DFT results

Calculations on an atomically thin sheet of SiTe₂ with PBE yield an average DOS within approximately ±0.2 eV of the Fermi level of 0.477 states/eV per atom and a mean 2D Young's modulus of 13.14 N/m.
With PBEsol, we obtain for CsRbNaScF6 [P42/mmc] a cell volume per atom of 16.4 Å³/atom.
Calculations on SnSrTe₃ [P6₃/mmc] with PBEsol yield an average DOS within approximately ±0.2 eV of the Fermi level of 0.685 states/eV per atom.
Calculations on ordered In₀.₅Ga₀.₅N [P4̄m2] (under biaxial strain of +1% in the (001) plane) with GW (G0W0 from PBE) yield a theoretical bandgap of 0.89 eV. In experiments on In0.5Ga0.5N (alloy, wurtzite, P63mc), the band gap is 1.75 eV (film, 295 K, optical absorption).
Calculations on InCsClBr [P4mm] with PBEsol yield an enthalpy of formation of -1.31 eV/atom.
With B3LYP, we obtain for AlCuTe₂ [P3m1] (at p = 4 GPa) a theoretical bandgap of 0.69 eV. Measurements on AlCuTe2 (I-42d) at ambient pressure find a band gap of 2.06 eV.
With PBE+U, we obtain for Ni₄MgLi₃O₈ [R3̄m] a cell parameter a of 5.861 Å and a lattice parameter c of 14.39 Å.
Calculations on Cu₃MnN [P4/mmm] with SevenNet-l3i5 (machine-learned potential) (remark: not the ground state) yield a frequency of the lowest Γ-point optical mode (negative values denote imaginary frequencies) of -65.21 1/cm.
With PBE, we obtain for Ga2AlP3 [Cm] (Cm order with 44% unlike pairs) a ΔE relative to the Cm ordered structure (39% unlike pairs) of 0.190 meV atom⁻¹.
With PBEsol, we obtain for HfIn₂CdO₆ [P6̄m2] a cell volume per atom of 13.7 Å³/atom.
Calculations on RePb₂LiO₆ [Fm3̄m] with PBE yield a cell volume per atom of 12.8 Å³/atom.
Calculations on B₂SbAs [Pm] with HSE06@PBE yield a theoretical bandgap of 1.28 eV.
With r²SCAN, we obtain for AgV3F10 [Fdd2] a net spin moment of 0.43 μ_B/atom.
Calculations on cubic SrTiO3 [Pm-3m] (at 16 GPa) with GW (G0W0 from PBE) yield a theoretical bandgap of 3.45 eV. Experiment gives SrTiO3 (cubic perovskite, Pm-3m) at ambient pressure a band gap of 3.2 eV.
With PBE, we obtain for LuLaO₃ [I4/mcm] a frequency of the lowest Γ-point optical mode (negative values denote imaginary frequencies) of -210.0 1/cm.
With PBE+D3(BJ), we obtain for ε-InSe [P6̄m2] (under biaxial strain of -0.8% in the (0001) plane) an E_strain of 0.891 meV atom⁻¹ and an average in-plane normal stress (+ tensile, − compressive) of -0.609 GPa.
With PBE, we obtain for ordered Sn₁.₅Ge₁.₅N₄ [Pm] (under biaxial strain of +1.5% in the (100) plane) a cell parameter a of 8.447 Å, a b of 3.334 Å, a lattice parameter c of 8.665 Å, a density ρ of 5.398 g cm⁻³, an average nearest-neighbor distance ⟨dNN⟩ of 1.920 Å and a minimum first-shell distance around Sn of 2.008 Å.
With LDA (VWN), we obtain for hcp Sn [P6₃/mmc] an average DOS within approximately ±0.2 eV of the Fermi level of 0.534 states/eV per atom.
With r²SCAN, we obtain for ZrSnCaSrO₆ [F4̄3m] a theoretical direct gap Eg,dir of 4.722 eV.
Calculations on IrSrBa₂O₆ [Fm3̄m] (ε_[001] = -2%, uniaxial) with PBEsol (remark: not the ground state) yield a density ρ of 7.060 g cm⁻³, an average nearest-neighbor distance ⟨dNN⟩ of 2.169 Å, a minimum first-shell distance around Sr of 2.276 Å, a distance from Sr to its farthest first-shell neighbor of 2.350 Å and a strain averaged over the two transverse directions of 0.523 %.
With r²SCAN, we obtain for wurtzite GaN a cell volume per atom of 11.4 Å³/atom. When it is measured, the volume is 11.52 Å³/atom (diffraction).
With HSE06@PBE, we obtain for an atomically thin sheet of BiSb₅Te₉ (+2% in-plane uniaxial strain perpendicular to the shortest lattice vector, other dimensions fixed) an EA of 4.38 eV.
Calculations on Fe₄ErC [P6/mmm] with PBE yield a cell parameter a of 5.040 Å and a lattice parameter c of 6.757 Å.
Calculations on anatase TiO₂ (under biaxial strain of -3% in the (100) plane) with PBEsol yield a theoretical bandgap of 2.07 eV. Experiment gives unstrained TiO2 (anatase, I41/amd) a band gap of 3.2 eV.
Calculations on ScPO4 [I-4] (+1.6% biaxial strain in the (001) plane) with PET-OMAD-S (machine-learned potential) yield an E_strain of 1.723 meV atom⁻¹ and an average in-plane normal stress (+ tensile, − compressive) of 0.804 GPa.
Calculations on Tl₂V₃Sc₃C₂ [P4̄m2] (under biaxial strain of +1% in the (110) plane) with r²SCAN yield a net spin moment of 0.57 μ_B/atom.
With PBE, we obtain for CoDySi [Pnma] an average DOS within approximately ±0.4 eV of the Fermi level of 1.808 states/eV per atom, a degree of spin polarisation around EF of -65.47 % and a highest spin magnetic moment among all atomic sites of 4.774 μ_B.
Calculations on Zn2SSe [P3m1] (+1.5% biaxial strain in the (0001) plane) with PBE yield a cell parameter a of 4.007 Å, a lattice parameter c of 6.429 Å, a density ρ of 4.490 g cm⁻³, an average nearest-neighbor distance ⟨dNN⟩ of 2.405 Å, a minimum first-shell distance around S of 2.365 Å and a distance from S to its farthest first-shell neighbor of 2.419 Å.
Calculations on Pt₃V [Pm3̄m] (under biaxial strain of -1% in the (111) plane) with MEAM (force field) yield a cell volume per atom of 14.3 Å³/atom. In experiments on unstrained Pt3V (Pm-3m), the volume is 14.59 Å³/atom (diffraction).
With PBE, we obtain for V5GeSi2 [I4/mcm] a cell parameter a of 6.232 Å and a lattice parameter c of 11.12 Å.
Calculations on an atomically thin sheet of ZrSSe (both in-plane lattice constants changed by +0.5%) with HSE06@PBE yield a theoretical direct gap Eg,dir of 2.333 eV.
Calculations on ZrO2 [Pca21] (-1.5% biaxial strain in the (001) plane) with TPSS yield a theoretical bandgap of 4.03 eV. When unstrained ZrO2 (phase not stated) is measured, the band gap is 5.8 eV.